Simulation summary

Q: What does rVV10 give for AlInSTe₂ (Cm)?
A: The volume per atom is 30.1 Å³/atom.

Q: What does PET-MAD-S 1.6 (machine-learned potential) give for CuGaSr₂ (R3m)?
A: The volume per atom is 33.3 Å³/atom.

Measurements on AlSb (F-43m) find a volume of 28.86 Å³/atom (diffraction).
Task: estimate the HSE06 result for AlSb (P42/mnm).
Answer: volume per atom 30.9 Å³/atom

Q: What does HISS give for Co2Pd2Ni5 (C2/m) (remark: doubtful: the cell isn't fully relaxed)?
A: The volume per atom is 13.0 Å³/atom.

Q: What does HSE06 give for CdHg₂STe₃Zn (Amm2)?
A: The volume per atom is 31.1 Å³/atom.

Q: What does PET-MAD-S 1.6+D3(BJ) (machine-learned potential) give for Cd₄HgS₄Se (Cm)?
A: The volume per atom is 25.8 Å³/atom.

Experiment gives CoB (Pnma) a volume of 7.86 Å³/atom (diffraction).
Q: What does r2SCAN+rVV10 give for CoB (Pnma)?
A: The volume per atom is 7.5 Å³/atom.

Task: estimate the PBEsol result for SrCa3MgZn3 (Fmmm).
Answer: volume per atom 26.1 Å³/atom